First-principles data

We ran PBE+D3(BJ) on Sb<sub>8</sub>Se<sub>5</sub>STe<sub>6</sub> (P1) and found that its a is 8.251 angstrom, its b-axis lattice constant is 8.263 angstrom, its unit cell dimension c is 10.06 angstrom, its density is 6.230 g/cm³, its nearest-neighbor distance averaged over all atoms is 2.850 angstrom and its mean interlayer distance is 9.772 angstrom.

We ran PBE on Al substituting for Ga in spinel ZnGa2O4 (Fd-3m) (1 in 8) and found that its a is 8.417 angstrom, its average distance from the dopant site to its 6 nearest neighbors is 1.949 angstrom and its relative change in volume per atom is -1.166 %.

When a neutral missing O atom (next to 1 Ti and 2 Zr) in HfTiZr<sub>2</sub>O<sub>8</sub> (C222) (36-atom supercell, elemental reference states) is calculated with r2SCAN, the defect formation enthalpy ΔH<sub>f</sub> is 6.21 eV.

When Hf<sub>2</sub>TiC<sub>3</sub> (Immm) is calculated with r2SCAN, the N(E) within ~0.2 eV of E<sub>F</sub> is 0.124 states/eV per atom.

When the (10-11) surface of Ge2Sn (P-3m1) (3.5 Å film, hydrogen-capped) is calculated with PBE (remark: doubtful), the N(E) within ~0.2 eV of E<sub>F</sub> is 0.025 states/eV per atom.

We ran rev-vdW-DF2 on the (010) surface of SnGeTe2 (Cm) (4.3 Å film) and found that its computed minimum vertical band gap is 0.682 eV.

When PtNiSi<sub>2</sub> (010) (Pmc2<sub>1</sub>) (slab thickness = 5.8 Å) is calculated with PBEsol, the N(E) within ~0.2 eV of E<sub>F</sub> is 0.633 states/eV per atom.

When Zn substituting for Li in NaLiAl<sub>2</sub>O<sub>4</sub> (Pc) (1 out of 4) is calculated with rSCAN (remark: doubtful: it includes the strain energy of another functional's geometry), the ΔE<sub>sub</sub> is 3.85 eV.

We ran r2SCAN+rVV10 on a free-standing 2D crystal of GST124 (R3m) (thickness 1 layer) (remark: doubtful) and found that its E<sub>vac</sub> − E<sub>CBM</sub> is 4.16 eV.

When a neutral missing Se atom in a sheet of tin diselenide (36-atom supercell) is calculated with PBE, the E<sub>vac</sub> − E<sub>F</sub> is 4.93 eV.

We ran LDA on MoNbS<sub>2</sub>Se<sub>2</sub> (P-6m2) and found that its N(E) within ~0.4 eV of E<sub>F</sub> is 0.418 states/eV per atom.

When B27 titanium monosilicide (100) (slab thickness = 13.1 Å) is calculated with PET-MAD-S 1.6 (machine-learned potential), the surface formation energy is 2.66 J/m2.

We ran r2SCAN on Cs<sub>2</sub>CdHgBr<sub>6</sub> (Fm-3m) (remark: doubtful: the cell and its end members may not have kept one structure) and found that its excess enthalpy over a mechanical mixture of Pm-3m CsCdBr<sub>3</sub> and Pm-3m CsHgBr<sub>3</sub> is 4.690 meV atom⁻¹.

We ran LDA on carbon (111) (Fd-3m) (slab thickness 6.2 Å, H-passivated) and found that its surface formation energy with respect to the bulk and H<sub>2</sub> molecules is -1.060 J/m2.

When a free-standing 2D crystal of ordered Mg<sub>0.5</sub>Zn<sub>0.5</sub>I<sub>2</sub> (P2/m) (layer count 2) is calculated with HSE06@PBE, the computed minimum vertical band gap is 3.181 eV.

We ran PBEsol+D3(BJ) on ordered Cd<sub>0.5</sub>Hg<sub>0.5</sub>Te (11-20) (P3m1) (slab thickness = 4.6 Å) and found that its E<sub>vac</sub> − E<sub>VBM</sub> is 5.33 eV.

When Zr<sub>2</sub>GeSiO<sub>8</sub> (I-4) is calculated with r2SCAN+rVV10, the computed largest energy gap near the Fermi level is 4.533 eV and the computed energy of the lowest unoccupied state relative to the highest occupied state is 4.533 eV.

When Co<sub>4</sub>HfZrSi<sub>3</sub>Ge (Amm2) is calculated with MACE-MPA-0 (machine-learned potential), the volume is 13.8 Å³ per atom.

When the (100) surface of GdCuAs2 (P4/nmm) (5.9 Å film) is calculated with PBE, the E<sub>vac</sub> − E<sub>F</sub> is 4.30 eV.

When FeAg (P4/mmm) is calculated with r2SCAN (remark: doubtful: it includes the strain energy of another functional's geometry), the enthalpy of mixing ΔH<sub>mix</sub> with respect to pure Fm-3m silver and Fm-3m iron is 13.13 meV atom⁻¹.

When a free-standing 2D crystal of ordered GaTe<sub>0.5</sub>Se<sub>0.5</sub> (R3m) (layer count 2) is calculated with r2SCAN (remark: doubtful), the E<sub>vac</sub> − E<sub>CBM</sub> is 3.71 eV.

When a free-standing 2D crystal of ZrAsBr (P3m1) (layer count 2) is calculated with optB88-vdW (remark: doubtful), the harmonic average of the effective mass of holes over crystal directions is 0.968 mₑ.

We ran PBEsol on TiCo (110) (Pm-3m) (slab thickness = 12.5 Å) and found that its E<sub>vac</sub> − E<sub>F</sub> is 4.18 eV.

When Ti2N2ClBr (R3m) is calculated with PBE+D3(BJ), the electron effective mass m* is 1.37 mₑ.

We ran PBEsol on N substituting for O (3-fold site) in magnesium titanate (C2/m) (1 out of 18) and found that its computed largest energy gap near the Fermi level is 1.469 eV and its computed energy of the lowest unoccupied state relative to the highest occupied state is 0.713 eV. In the lab, undoped MgTiO3 (R-3) shows a band gap of 3.7 eV (298 K).

We ran AM05 on HfTiN (010) (Cmmm) (slab thickness = 14.9 Å) and found that its E<sub>vac</sub> − E<sub>F</sub> is 2.99 eV.

We ran SevenNet-l3i5 (machine-learned potential) on a neutral O interstitial in t-tellurium (27-atom supercell, elemental reference states) (remark: doubtful: it includes the strain energy of another functional's geometry) and found that its defect formation enthalpy ΔH<sub>f</sub> is -0.32 eV.

We ran PBEsol on the (10-10) surface of AuCdSn2 (P-3m1) (11.7 Å film) and found that its E<sub>vac</sub> − E<sub>F</sub> is 4.15 eV.

We ran PBE on GaAl<sub>2</sub>As<sub>2</sub>P (010) (Cm) (slab thickness = 6.0 Å) and found that its nearest-neighbor distance averaged over all atoms is 2.402 angstrom, its separation of the film's two opposite outermost atomic planes is 4.527 angstrom and its minimum distance between any two atoms is 2.341 angstrom.

We ran PBE on InAlO<sub>3</sub> (R32) and found that its electron effective mass m* is 0.25 mₑ.

We ran PET-OMAD-S (machine-learned potential) on beta-Ga2O3 (C2/m) and found that its G<sub>H</sub> is 73.14 GPa and its Young's modulus (Voigt–Reuss–Hill average) is 191.2 GPa. As measured, it has a shear modulus of 79.9 GPa (single crystal, resonant ultrasound spectroscopy) and a Young's modulus of 261 GPa (β, single crystal, thin suspended crystal, nanomechanical resonator).

When Mg2SnSiO6 (R3) is calculated with PBEsol (remark: doubtful: it includes the strain energy of another functional's geometry), the ΔH<sub>f</sub> is -2.45 eV/atom.